DFT results

Calculations on tetragonal CaAlSi (P4/nmm) with r2SCAN yield a lattice constant a of 4.152 Å, a lattice constant c of 7.294 Å, a density of 2.513 g/cm³ and a mean distance to the nearest neighbour of 2.757 Å.

Calculations on L10 NiFe (P4/mmm) (+1.5% uniaxial strain along [100]) with WC yield a density of states within about 0.2 eV of the Fermi level of 0.663 states/eV per atom, a spin polarisation near the Fermi level of -45.59 % and a largest spin moment on one atom of 2.642 μB. In the lab, unstrained Fe0.5Ni0.5 (alloy, Fm-3m) shows an ordered moment of 2.54 μB (single crystal, for Fe, 300 K, disordered, neutron scattering).

Calculations on tetragonal Cu4PtAl5 (P4/mmm) (on the lattice of Ir4PtAl5) with r2SCAN yield a density of states within about 0.2 eV of the Fermi level of 0.259 states/eV per atom.

With RS-DDH, we obtain for CaWO4 (I41/a) a calculated smallest direct gap of 6.689 eV.

Calculations on AgPdGa (P-6m2) with PBEsol yield a density of 10.17 g/cm³, a mean distance to the nearest neighbour of 2.613 Å, a lattice constant a of 4.300 Å, a lattice constant c of 2.896 Å and a mean distance from the Ag site to its 14 nearest neighbours of 2.877 Å.

Calculations on NiC2N2S2 (C2/m) with optB88-vdW yield a largest spin moment on one atom of 1.299 μB. In experiments on it, the ordered moment is 1.75 μB (for Ni, 1.5 K, neutron powder diffraction).

Calculations on orthorhombic Zr2Ti3VO2 (Imm2) (-2.4% uniaxial strain along [010]) with WC yield a density of states within about 0.2 eV of the Fermi level of 0.651 states/eV per atom.

With optB88-vdW, we obtain for tetragonal Mg5Y (P4/mmm) a density of states within about 0.2 eV of the Fermi level of 0.615 states/eV per atom.

With r2SCAN, we obtain for Ta3Al2 (P4/mbm) a volume of 16.8 Å³/atom.

Calculations on orthorhombic Sr2Cu2In (Immm) with optB86b-vdW (remark: doubtful: it includes the strain energy of another functional's geometry) yield a formation energy of -0.23 eV/atom.

With r2SCAN, we obtain for cubic LiBa4B3N6 (Im-3m) a density of 4.607 g/cm³, a mean distance to the nearest neighbour of 1.864 Å, a lattice constant a of 7.856 Å and a mean distance from the Ba site to its 6 nearest neighbours of 2.845 Å. Experiment gives it a density of 4.564 g/cm³ (cubic, X-ray density) and a = 7.88 Å (powder, X-ray diffraction).

With GFN1-xTB (tight binding), we obtain for rhombohedral AlB4N5 (R3m) a volume of 6.9 Å³/atom.

Calculations on rhombohedral LiAuH2 (R-3m) (-1% uniaxial strain along [11-20]) with PBEsol+D3 (remark: without LO-TO splitting) yield a highest zone-center phonon frequency of 2032 cm-1.

Calculations on orthorhombic Pb2Sb2O4BrCl (Amm2) with PBEsol yield a static dielectric constant of 27.3.

With LAK, we obtain for trigonal PSI (P3m1) a calculated smallest direct gap of 1.458 eV.

With r²SCAN+D4, we obtain for rhombohedral In3Ga5P2As6 (R3m) a volume of 23.9 Å³/atom.